Computed values

GFN1-xTB (tight binding) run on RuO2 (P42/mnm), +1% uniaxial strain along [001] finished: mean atomic volume = 10.6 Å³ per atom; vs observed: unstrained RuO2 (P42/mnm): volume 10.46 Å³/atom (diffraction)
DFT-PBE run on iron orthosilicate (I-42m, tetragonal) (remark: not the ground state) finished: magnetization M = 1.14 μ_B/atom
rVV10 run on SnReS4 (P-6m2, hexagonal) finished: DOS within ~0.2 eV of EF = 0.392 states/eV per atom
rev-vdW-DF2 run on Ge2InSbTe5 (R3m, rhombohedral) finished: formation energy from the elements = -0.13 eV per atom
PBE+U run on KNiGaF6 (Imma, orthorhombic) finished: formation energy from the elements = -2.81 eV per atom
DFT-PBEsol run on Li2TaNbO6 (R3, rhombohedral) finished: formation energy from the elements = -2.73 eV per atom
DFT-PBE run on monoclinic Cr3Te4, FM finished: DOS within ~0.4 eV of EF = 0.352 states/eV per atom, spin polarization near EF = 70.55 %, maximum spin magnetic moment on a single atom = 3.853 Bohr magnetons; vs observed: Cr3Te4 (monoclinic, C2/m): ordered moment 2.68 μB (single crystal, for Cr, 3 K, field-dependent magnetization M(H))
DFT-PBE run on MnCoPdNi (Pmm2, orthorhombic), ε_biax = -1% in the (010) plane finished: magnetization M = 1.59 μ_B/atom
hybrid DFT (HSE06) run on Ge2As2STe4 (R3m, rhombohedral), ε_biax = +2% in the (0001) plane finished: calculated Eg = 0.60 eV
PET-OMat-S (machine-learned potential) run on GaSnTe2 (P4/mmm, tetragonal) finished: mean atomic volume = 29.7 Å³ per atom
MACE-MPA-0 (machine-learned potential) run on TaNiH (Amm2, orthorhombic) finished: formation energy from the elements = -0.09 eV per atom
DFT-PBE run on ScYO3 (R-3c), at 5 GPa finished: mean atomic volume = 13.7 Å³ per atom
PET-OMAD-S (machine-learned potential) run on Pd3Cd3P2 (Pm, monoclinic) finished: mean atomic volume = 17.3 Å³ per atom
TPSS run on HfPtSi (Pnma, orthorhombic) (remark: doubtful: it includes the strain energy of another functional's geometry) finished: formation energy from the elements = -1.13 eV per atom
PET-OMat-S (machine-learned potential) run on Co9Mn5 (P3m1) finished: shear modulus (VRH average) = 116.0 GPa, Young's modulus E in the Hill approximation = 225.1 GPa, c11 = 237.0 GPa, c12 = 7.29 GPa, c13 = -28.84 GPa, c33 = 264.5 GPa
DFT (r2SCAN) run on Sr2CoSi2O7 (P-421m) finished: magnetization M = 0.00 μ_B/atom; vs observed: saturation moment per atom 0.2917 μB (single crystal, in a saturating field, 2 K, high-field magnetization up to 32 T)
vdW-DF-cx run on ordered Ga0.625Al0.375Se (P3m1, trigonal) finished: calculated lowest direct band-gap energy E_dir = 1.243 eV
DFT (LDA) run on CuZnO2 (P-4m2) finished: magnetization M = 0.19 μ_B/atom
DFT-PBEsol run on HfTaN2 (P-6m2, hexagonal), P = 4 GPa finished: DOS within ~0.2 eV of EF = 0.315 states/eV per atom, mean Fermi velocity ⟨vF⟩ = 5.034 10⁵ m/s
MACE-MPA-0 (machine-learned potential) run on BaSrIrO4 (I4mm, tetragonal), -4.5% uniaxial strain parallel to [100] finished: mean atomic volume = 14.9 Å³ per atom
revPBE+D3(BJ) run on AgAlSSe (R3m, rhombohedral), +3% biaxial strain in (0001), no Poisson relaxation finished: strain energy per atom = 14.34 meV atom⁻¹, average in-plane stress (σxx + σyy)/2 (tensile > 0) = 3.224 GPa
DFT-PBEsol run on RbC8 (P6/mmm) finished: DOS within ~0.2 eV of EF = 0.239 states/eV per atom
DFT-PBE run on ErFe4Sb12 (Im-3, cubic) finished: mean atomic volume = 22.6 Å³ per atom
TPSS run on vanadium disilicide (I4/mmm, tetragonal) finished: mean atomic volume = 12.5 Å³ per atom; vs observed: VSi2 (P6422): volume 12.82 Å³/atom (diffraction)